At the DFT (r2SCAN) level, TaNb₂O₆ (space group P4₂/mnm) shows a volume of 11.9 Å³ per atom.
Experimentally, K2AgVSe4 (Fddd) has a volume of 28.67 Å³/atom (diffraction). According to r²SCAN+rVV10, K2AgVSe4 (space group Fddd) has a volume of 28.0 Å³ per atom.
According to DFT (r2SCAN), MnFeAl₁₂ (space group Amm2) has a volume of 14.9 Å³ per atom.
According to DFT (r2SCAN), LuZrF₇ (space group P2₁) has a volume of 15.0 Å³ per atom.